First-principles data

formula & space group & theory & remark & result & lab value \\
\hline
Pr2(C2O4)3·6H2O & P-1 & r2SCAN+rVV10 & - & volume per atom 10 Å³/atom & volume 10.44 Å³/atom (273 K, diffraction) \\
tetragonal Au4KCsP2 & I-4m2 & r2SCAN+rVV10 & - & VB1–VB2 splitting 0.00 eV & - \\
cubic Ti3YSr4O12 & Im-3m & r2SCAN & - & interband part of Im ε(ω) at a photon energy of 3 eV 0.03; interband part of Im ε(ω) at a photon energy of 5 eV 3.9 & - \\
rhombohedral SnAlCr6 & R-3 & r2SCAN & - & volume per atom 16 Å³/atom & - \\
Eu3Ga8 & Immm & r2SCAN & - & mean Bader effective charge Q_B of Eu 1.32 e; mean Bader effective charge Q_B of Ga -0.49 e & - \\
orthorhombic CuZrY & Cmcm & r2SCAN & - & volume per atom 22 Å³/atom & - \\
monoclinic CuHo2B4O10 & P2_1/c & r2SCAN+U & 4f levels left out & calculated band-gap energy 2.1 eV & - \\
tetragonal AlZnZrHf & I-4m2 & r2SCAN & - & lightness in the CIE L*a*b* color space 76; a* 1; b* value 4; C*_ab 4 & - \\
triclinic Co5La4BaO15 & P-1 & r2SCAN+U & - & E_form -2.4 eV atom⁻¹ & - \\
tetragonal Pd6YSb & P4/mmm & r2SCAN & metallic, and in good metals electrons carry most of the heat & carrier thermal conductivity LσT at room temperature calculated with PBEsol 21 W m-1 K-1; Pugh's ductility index (B/G) 3.54; longitudinal sound velocity v_L 4.40 km s⁻¹; speed of sound (transverse waves) 2.00 km s⁻¹; average speed of sound 2.25 km s⁻¹; θ_D 262 K; minimum phonon thermal conductivity 0.72 W m-1 K-1 & - \\
monoclinic Sc2TmTl3Te6 & C2/m & r2SCAN+rVV10 & - & conduction-band density-of-states effective mass 4.0 m_0; conduction band effective density of states N_c at room temperature 2e+20 cm^-3; energy offset of the second conduction band from the first 0.06 eV; effective mass of holes 0.20 m_0; m_h* (DOS) 0.21 m_0; N_V (300 K) 2.4e+18 cm^-3 & - \\
cubic CaBa4Sb3O12 & Im-3m & r2SCAN & - & shortest Sb–O distance 1.95 Å; shortest Ca–O distance 2.25 Å; shortest Ba–O distance 2.97 Å & - \\
monoclinic Sc6PSe3S2 & C2/m & r2SCAN & - & ħω_p 3.31 eV; RMS Fermi velocity 4.22 ×10⁵ m/s; ρ_0λ product 20.5 ×10⁻¹⁶ Ω m²; smallest principal plasma frequency 2.41 eV; maximum Drude plasma frequency 3.76 eV; product of bulk resistivity and mean free path (ρ_0λ) along the optimal axis 16.5 ×10⁻¹⁶ Ω m² & - \\
tetragonal OsTl2Br6 & I4/mmm & r2SCAN+rVV10 & - & modulus of the Os atomic spin moment with SO coupling 1.04 μ_B & - \\
KMgIrH6 & P312 & r2SCAN & - & calculated direct gap E_g,dir with spin-orbit coupling included 3.31 eV & - \\
rhombohedral CaTlTeBr & R3m & r2SCAN+rVV10 & - & Bader volume averaged over Tl sites 36.2 Å³; Bader volume averaged over Ca sites 14.6 Å³; Bader volume averaged over Te sites 44.5 Å³; Bader volume averaged over Br sites 41.7 Å³ & - \\
MgNiSi2 & P21/m & r2SCAN & - & real part ε_1 of the complex permittivity for 633 nm light 6.3; imaginary dielectric function ε_2(633 nm) 15 & - \\
monoclinic PbCa2GeCl8 & P2/m & r2SCAN+rVV10 & - & electron effective mass m* 0.75 m_0 & - \\
Y2MnIr3 & R-3m & r2SCAN & - & bare Drude plasma energy 3.55 eV; smallest principal Drude plasma energy ħω_p 3.48 eV; energy of the lowest plasmon mode 13.32 eV; localised surface plasmon Q factor (−ε_1/ε_2) for 633 nm light 0.07; fraction of incident sunlight absorbed by an opaque specimen 40 %; T_lum (film thickness 10 nm) 21 % & - \\
orthorhombic CuCe2LaN4 & Cmcm & HSE06 & - & calculated minimum direct band gap 1.84 eV; calculated fundamental gap including spin–orbit effects 1.79 eV & - \\
monoclinic Ti2MgCaO6 & C2/c & r2SCAN shifted to the HSE06 gap & - & refractive index n for 589 nm light polarised at 21° to the c axis 1.88; refractive index at 589 nm for light polarized at 46° to a 1.91; refractive index n_b at 589 nm 1.92 & - \\
monoclinic BaSb2S4 & P2_1/c & r2SCAN+rVV10 & - & volume per atom 27 Å³/atom & volume 26.58 Å³/atom (diffraction) \\
triclinic BiMnB2O6 & P-1 & r2SCAN+U & - & net magnetization 0.0 μ_B/atom & - \\
tetragonal Al2Pt9Ni & P4/mmm & r2SCAN & - & E_form -0.5 eV atom⁻¹ & - \\